DFT results

With LMBJ, we obtain for Sr2MgH6 in P-3m1 an orientationally averaged effective hole mass (harmonic average) of 0.768 m_e.
With r²SCAN, we obtain for manganese monoselenide in P6_3/mmc, no. 194 (remark: not the ground state; doubtful: it relaxed to a cell whose proportions differ from the given one's by over 8%) a ΔH_f of -0.81 eV/atom. Experimentally, MnSe (cubic, Fm-3m) has a formation enthalpy of -149 kJ/mol (298 K).
With MACE-MPA-0 (machine-learned potential), we obtain for Rh8CuNi in P4/nmm (2 + 2 superlattice) a ΔH_f of 0.03 eV/atom.
With M05-2X, we obtain for MgCdTe2 in P-3m1 (1 + 1 superlattice) a theoretical energy band gap of 3.06 eV.
With r²SCAN50, we obtain for ordered MgS0.25Se0.75 in I-42m, no. 121 a theoretical energy band gap of 6.20 eV.
With GGA-PBEsol, we obtain for V3Cr3Au2 in R32, no. 155 (1 + 1 superlattice) (remark: doubtful) a mean atomic volume of 13.3 Å³ per atom.
With MS-B86bl, we obtain for IrGa in Pnma (remark: doubtful: it includes the strain energy of another functional's geometry) a ΔH_f of -0.28 eV/atom. Measurements on IrGa (Pm-3m) find a formation enthalpy of -86.6 kJ/mol (give or take 0.019, by direct synthesis calorimetry).
Calculations on ordered InBr0.5Cl0.5 in P4/mmm, no. 123 (1 + 1 superlattice) with GGA-PBEsol yield a mean atomic volume of 32.7 Å³ per atom.
Calculations on LiTaFeSn in F-43m, no. 216 with r²SCAN yield a mean atomic volume of 14.2 Å³ per atom.
With WC, we obtain for Sr2MgZnP2F2 in P-4m2 (1 + 1 superlattice) a strong-absorption onset (α = 10 μm⁻¹) of 2.855 eV, a R(589 nm) of 26.13 %, an index of refraction at 589 nm of 3.087, a k at 589 nm of 0.117, an index of refraction at 193 nm of 0.867 and a k at 193 nm of 1.982.
With r²SCAN, we obtain for CdPbAs2 in I-42d, no. 122 a density of 6.494 g/cm^3, an avg. NN distance r_NN of 2.676 Å, a cell parameter a of 6.221 Å, a c-axis lattice parameter of 12.41 Å and a mean bond length at the As site for 4-fold coordination of 2.692 Å.
Calculations on D022 NbPd3 in I4/mmm, no. 139 with r²SCAN+D3(BJ) yield a mean atomic volume of 15.0 Å³ per atom. Experiment gives it a volume of 14.90 Å³/atom (diffraction).